Computed values

β-indium(II) selenide [P6$_{3}$/mmc] was studied in PBE+D3(BJ), where its compression modulus equals 26 GPa. When InSe (3-layer polytype, R3m) is measured, the bulk modulus is 35 GPa (ultrasonic measurement).